With PBEsol, we obtain for CrCo₂Al (space group #225) (biaxially strained by +1.5% in the (111) plane, cell otherwise fixed) a mean nearest-neighbour (NN) spacing of 2.439 Å, a d_min(Co–first shell) of 2.437 Å and a d_max from Co to its first coordination shell of 2.474 Å.
With HSE06@PBE, we obtain for SnGeO4 (space group Cmmm) (+1% uniaxial strain along [100]) a computed minimum direct band gap of 2.276 eV.
Calculations on L10 PdAu with r2SCAN yield a density of states within about 0.4 eV of the Fermi energy of 0.621 states/eV per atom and a ΔE relative to the R-3m configuration of -22.07 meV/atom.
With PBEsol, we obtain for Cu2ZrP2 (space group P-3m1) (-2.4% uniaxial strain along [0001]) (remark: doubtful) an avg. transverse strain εT of 0.666 %.
Experiment gives GaP (F-43m) a shear modulus of 55.3 GPa (isotropic average of measured elastic constants) and a Young's modulus of 140 GPa. With r2SCAN, we obtain for wurtzite GaP (space group P63mc) a VRH shear modulus G of 56.06 GPa, an aggregate Young's modulus Y (VRH) of 138.1 GPa, a c11 of 168.8 GPa, a c12 of 55.62 GPa and a c13 of 34.56 GPa.
Calculations on Ce₂Pt₂CdPb (space group #8) (+4.5% biaxial strain parallel to (001)) with MACE-MPA-0 (machine-learned potential) yield a volume of 26.1 Å^3/atom.
Calculations on a sheet of TiSnS2Se2 (+3% biaxial strain in its plane) with revPBE yield a workfunction of 5.93 eV.
Calculations on Hf₂GeO₆ (space group #164) with r2SCAN yield a theoretical density of 9.590 g/cm³, a mean nearest-neighbour (NN) spacing of 2.088 Å, a lattice parameter a of 3.517 Å, a unit-cell parameter c of 8.495 Å and a mean Ge-site bond distance (CN = 8) of 2.085 Å.
Calculations on TiMoN₂ (space group #194) with LDA yield a computed band gap of 0.00 eV.
With GLLB-SC, we obtain for Ge2SiN4 (space group Cc) (remark: doubtful) a hole effective mass (harmonic mean over directions) of 1.464 m0.
Calculations on IrPtCu₆ (space group #187) with PBE (remark: doubtful: it includes the strain energy of another functional's geometry) yield a ΔHf of 0.05 eV per atom.
With LDA, we obtain for SrCaPb₂O₆ (space group #44) a hole effective mass (harmonic mean over directions) of 0.963 m0.